Compound  Space group  System  Functional  Calculated bandgap [eV]  observed
Rb4I3BrF4  Amm2  -  HSE06 hybrid DFT  2.6  -
Ge2SeS2  Cc  -  DD-RSH-CAM  2.6  -
AlNa2F5  P4/mmm  -  sX-LDA  8.6  -
Ga2In2AsSb3  Cm  P = 3 GPa  HSE06 hybrid DFT  0.7  -
Sc2La6SO  Fm-3m  -  HSE06 hybrid DFT  0.0  -
BiZnCsF6  P312  -  r2SCAN meta-GGA  5.0  -
ReMoV2  F-43m  same cell size and shape as V2MoCr  HSE03  0.0  -
Cd3ZnS4  P-43m  -  HSE06 hybrid DFT  2.2  -
ZnCuPdLa  R3m  (11-20) biaxial strain, ε = -1.2%  HSE06 hybrid DFT  0.0  -
MoWTa2P4  P-6m2  -  HSE06 hybrid DFT  0.0  -
Al2GaN3  P4/nmm  (110) biaxial strain, ε = -1.2%  HSE06 hybrid DFT  3.8  Al2GaN3 (alloy, P63mc): band gap = 4.87 eV (film, optical transmittance and reflectance)
Sr2OS  R-3m  same cell size and shape as Ba2OS  HSEsol  3.3  -